1. ordered MoS₁.₅Te₀.₅ (P3m1), Sᵢ (q = 0), pure-element reservoirs, 24-atom supercell: rev-vdW-DF2 ΔEf 1.3 eV
2. TiNbSi₄ (010) surface (Amm2), thickness t = 5.3 Å: PBEsol E_surf 2.2 J/m^2
3. In3AsSb2 (P3m1), (11-20) surface, 6.8 Å film: SevenNet-l3i5 (machine-learned potential) E_surf 0.3 J/m^2
4. ordered Sb₂Se₁.₅S₁.₅ (Pmn2₁), two-dimensional crystal, 1 monolayer: HSE06@PBE theoretical bandgap energy 1.6 eV [lab value: Sb2Se1.5S1.5 (alloy, Pnma): band gap = 1.33 eV (nanostructure, optical absorption)]
5. Ti₆Ir₇Al₁₆ (Fm3̄m), Sn_Al (9-fold site), 1-in-16 replacement: PBE near-Fermi-level density of states (DOS, window half-width ≈ 0.4 eV) 0.433 states/eV per atom
6. silver bismuth disulfide (112̄0) surface (R3̄m), thickness t = 4.0 Å: PET-OMat-S (machine-learned potential) E_surf 0.2 J/m^2
7. Ag2InGaTe4 (I-4): LDA volume 30 Å³ per atom
8. Ga₂NAs (R3m), C_N, 1-in-7 replacement: PBEsol ΔE_sub 1.1 eV
9. AlB₃P₂Sb₂ (Cmm2), V_P (q = 0), 32-atom supercell: r2SCAN+D4 near-Fermi-level density of states (DOS, window half-width ≈ 0.4 eV) 0.132 states/eV per atom
10. Ti3Co3Ge2Si (P3), neutral Co vacancy, 27-atom cell, from the pure elements: AM05 (remark: doubtful: it includes the strain energy of another functional's geometry) ΔEf 2.0 eV
11. ordered Cd₀.₂₅Mg₀.₇₅F₂ (C2/m), O_F (site 3 of 3), 12.5% O substitution: r2SCAN (remark: doubtful) largest single-site spin moment (m_max) 0.753 μ_B
12. Ta₅NbC₃ (Cm): PBE density ρ 13.66 g/cm3, mean nearest-neighbour (NN) spacing 2.185 Å, lattice parameter a 5.420 Å, length of lattice vector b 9.395 Å, c-axis lattice parameter 4.937 Å, lattice angle β of the conventional cell 90.13 deg
13. NiFe (112̄0) surface (R3̄m), thickness t = 6.2 Å: PBEsol near-Fermi-level density of states (DOS, window half-width ≈ 0.2 eV) 1.038 states/eV per atom, spin polarisation of the electronic states near the Fermi level -67.67 %, largest single-site spin moment (m_max) 2.915 μ_B
14. WGeSi (110) surface (I4mm), thickness t = 11.5 Å: PBE work function Φ 4.3 eV
15. Si₃GeSn₂ (100) surface (Imm2), H-terminated 6.2 Å slab: HSE06@PBE theoretical bandgap energy 1.7 eV
16. magnesium silicon nitride (R3m): HSE06 theoretical bandgap energy 2.7 eV [lab value: MgSiN2 (Pna21): band gap = 5.6 eV (X-ray emission and absorption)]